Calculated properties

tetragonal Cu5 In2 Sn1 in I4/mmm, #139
functional: r²SCAN
volume: 15.6 Å³/atom

V3Ge in Cmcm
functional: PBEsol
elastic Debye temperature: 471.3 K
experiment: V3Ge (Pm-3n): Debye temperature 430 K (calorimetric, T³ term of the low-temperature heat capacity)

trigonal Ge1 P4 S7 in P-3m1, #164
functional: HSE06
mean electron effective mass: 0.29 m_e

monoclinic Cd1 S3 Se1 Zn3 in Cm, #8
functional: GW (G₀W₀@HSE06)
calculated band gap: 3.12 eV

hexagonal In5 Pd1 Y3 in P-62m, #189, -0.75% [1-100] uniaxial strain
functional: PBEsol
density of states within about 0.2 eV of the Fermi level: 0.307 states/eV per atom
energy relative to the unstrained cell: 0.399 meV/atom
uniaxial stress, positive in tension: -0.801 GPa

monoclinic Bi1 Hf1 O6 Sr2 in P21/c, #14
functional: PBEsol
volume: 14.5 Å³/atom

BaZrN2 in R-3m, +1.6% biaxial strain in the (10-10) plane, other dimensions held
functional: LDA
calculated band gap: 0.00 eV
experiment: unstrained BaZrN2 (P4/nmm): band gap 1.97 eV (polycrystal, optical absorption edge)

rhombohedral Cl6 Mn1 Ti1 in R-3, #148
functional: DD-RSH-CAM
largest spin moment on one atom: 4.670 μB

triclinic Ag1 Al1 Br3 H1 in P1, #1
functional: r²SCAN
volume: 29.4 Å³/atom

tetragonal Eu1 Si2 in I41/amd, #141
functional: PBEsol+SOC
net magnetic moment: 2.26 μB/atom

monoclinic Se3 Ta2 in P21/m, #11, under uniaxial strain of +1.5% in the [100] direction, other dimensions fixed
functional: TPSS
density of states within about 0.2 eV of the Fermi level: 0.428 states/eV per atom

monoclinic Cr1 Nb6 in C2/m, #12, +3% biaxial strain parallel to (010)
functional: GFN1-xTB (tight binding)
energy relative to the unstrained cell: 13.41 meV/atom
mean in-plane stress, positive in tension: 3.613 GPa

orthorhombic O15 Sr1 V10 in Cmce, #64, +3% [010] uniaxial strain
functional: GAM
net magnetic moment: 0.85 μB/atom

tetragonal As4 Ca1 Li2 Zr1 in P4mm, #99, -0.75% biaxial strain parallel to (110)
functional: r²SCAN
strain normal to the (110) plane: 0.484 %

hexagonal Mn1 Pt3 in P63/mmc, #194
functional: r²SCAN
volume: 15.0 Å³/atom
experiment: Mn1 Pt3 (Pm-3m): volume 14.83 Å³/atom (diffraction)

cubic Cs3 Te4 V1 in I-43m, #217
functional: vdW-DF3-opt2
hole mass (harmonic mean over directions): 0.948 m_e